First-principles data

DFT (r2SCAN) predicts that the (001) surface of OsPdAl2 (P4/mmm) has a surface energy σ of 2.05 J/m².
DFT (r2SCAN) gives B₈Nb₇Ru₆ (P6/m) a bulk modulus B0 of 291 GPa.
DFT (r2SCAN) predicts that CuFePt₂ (I4/mmm) has a minimum site-exchange energy of two unlike atoms of 0.68 eV.
DFT (r2SCAN) gives a hydrogen interstitial in cubic CdS (F-43m) an interstitial hydrogen binding energy of -1.85 eV, a relaxation volume Ω_rel of an interstitial hydrogen atom of 20.7 Å³ and a change in total cell magnetisation on addition of one hydrogen atom of 0.00 Bohr magnetons.
As measured, O5STi (Pnma) has a volume of 12.95 Å³/atom (298 K, diffraction). DFT (r2SCAN) gives O₅STi (P2₁2₁2₁) a cell volume per atom of 13.2 A^3/atom.
optB86b-vdW gives Na₂PdSe₂ (Cmc2₁) a formation energy from the elements of -0.81 eV per atom.
DFT (r2SCAN) predicts that a (1 0 2)-oriented surface of AlCa₃Sb₃ (Pnma) has a surface energy σ of 0.61 J/m².
r²SCAN+rVV10 predicts that double perovskite Ba₂BiO₆Y has an electron DOS mass of 1.07 m_e, a hole DOS mass of 7.14 m_e, a smallest vertical gap to the next band up among states near the conduction band edge of 2.23 eV, a smallest principal value of the conduction-band effective mass tensor of 0.51 m_e, a maximum directional electron effective mass of 0.51 m_e and an energy of the lowest opposite-spin conduction state above the conduction band minimum of 0.00 eV.
DFT (r2SCAN) predicts that a (1 0 0)-oriented surface of sulvanite-type Cu₃Se₄Ta has a surface energy σ of 0.45 J/m².
RPBE predicts that the (100) surface of BiPdS (P213) has a WF of 4.40 eV.
DFT (r2SCAN) gives LiCo5Al6 (P-3m1) a formation energy from the elements of -0.45 eV per atom.
DFT (r2SCAN) predicts that a (1 -1 1)-oriented surface of Al₁₅O₄₈RuY₁₆ (P-1) has a surface energy σ of 1.65 J/m².
DFT (r2SCAN) gives Ga₃Rh₄Y (R-3m) a bulk modulus B0 of 157 GPa.
an optimally tuned hybrid (PBE-based) gives BiCuO₈W₂ (P-1) a tuned amount of Fock exchange in the short range of 34.6 % and a WF spread Ω for the orbital used to tune the hybrid of 0.65 Å².
r²SCAN+rVV10 gives Cd₃Cs₂Te₄ (Ibam) a bulk modulus B0 of 20 GPa.
r²SCAN+rVV10 predicts that a (0 0 1)-oriented surface of emplectite (BiCuS₂) has a surface energy σ of 0.40 J/m².
DFT (r2SCAN) predicts that a (3 3 1)-oriented surface of B₁₂Zr (Fm-3m) has a surface energy σ of 2.87 J/m².
DFT (r2SCAN) gives Mg₂SSe₂Zn (Cmc2₁) a density ρ of 3.53 g/cc, an energy relative to competing phases of 30 meV atom⁻¹ and a cohesive energy of 3.45 eV per atom.
DFT (r2SCAN) gives Rh₃TiZr₂ (Immm) a formation energy from the elements of -0.88 eV per atom.
DFT (r2SCAN) predicts that OPrS (Cmce) has a density ρ of 5.50 g/cc and an energy relative to competing phases of 7 meV atom⁻¹.
DFT (r2SCAN) predicts that a (0 0 1)-oriented surface of Pd₃Pt₂ (I4/mmm) has a WF of 5.05 eV.
DFT (r2SCAN) gives a (2 1 0)-oriented surface of CsCl-type CdLu a surface energy σ of 1.32 J/m².
G₀W₀@r²SCAN (with r²SCAN's spin-orbit coupling added) predicts that CdMg₂Se₅Zn₂ (Imm2) has a calculated lowest direct G₀W₀ quasiparticle gap including SOC of 2.83 eV and a calculated direct QP gap minus fundamental QP gap (G_0W_0, SOC included) of 0.00 eV.
DFT (r2SCAN) predicts that a (11-20)-oriented surface of Na₈O₁₈Si₇ (R-3m) (remark: perhaps lowered by a distortion) has a surface energy σ of 1.99 J/m².